First-principles data

β-Si3N4 [P63/m] was studied in DFT (PBEsol), where its orientationally averaged effective hole mass (harmonic average) equals 1.003 m_0.

Within revPBE, AlB2-type vanadium diboride [No. 191] (remark: without LO-TO splitting) is found to have a maximum zone-center phonon frequency (no LO-TO splitting) of 908 cm⁻¹.

In the lab, MgTl (Pm-3m) shows a volume of 23.88 Å³/atom (diffraction). CsCl-type MgTl was studied in WC, where its average volume per atom equals 24 Å^3/atom.

ordered Ta0.5Nb0.5C [No. 44] was studied in DFT (PBEsol), where its density equals 10.92 g/cc and its average nearest-neighbor distance ⟨dNN⟩ equals 2.255 Å.

ordered Mg0.375Zn0.625O [No. 6] (+1.5% shear, axes [001] and [010]) was studied in PBEsol+D3 (remark: doubtful: the differences between the cells may be largely numerical noise or rounding), where its electron effective mass equals 0.24 m_0.

Cd2SSe [R3m] (at 3 GPa) was studied in DFT (PBE), where its average volume per atom equals 26 Å^3/atom.

Within DFT (PBEsol), Al2WMo [C2/m] (-2% biaxial strain in the (001) plane) is found to have an average volume per atom of 15 Å^3/atom.

In the lab, Bi (R-3m) shows a highest zone-centre phonon of 90 cm⁻¹ (rhombohedral, single crystal, 300 K, Raman scattering). Within DFT (PBEsol), alpha-elemental bismuth (remark: without LO-TO splitting) is found to have a maximum zone-center phonon frequency (no LO-TO splitting) of 97 cm⁻¹.

Mo3FeN4 [No. 10] ([010] axis strained uniaxially by +3%) was studied in DFT (PBE), where its magnetic moment equals 0.3 μ_B/atom.

Within DFT (PBE), Ta3Co2NiB [No. 227] is found to have an average volume per atom of 13 Å^3/atom.

Within DFT (PBEsol), cubic lead zirconium oxide is found to have a lowest Γ-point phonon frequency excluding acoustic modes (imaginary reported as negative) of -131.8 cm⁻¹.

Ti2Ni2GeSi [No. 11] ((010) biaxial strain, ε∥ = +1%, ε⊥ = 0) was studied in SCAN (remark: doubtful: the average over energy may be far from the value at the Fermi level itself, and can even change the other way), where its electronic DOS in a window of about ±0.4 eV centered on the Fermi energy equals 0.498 states/eV per atom.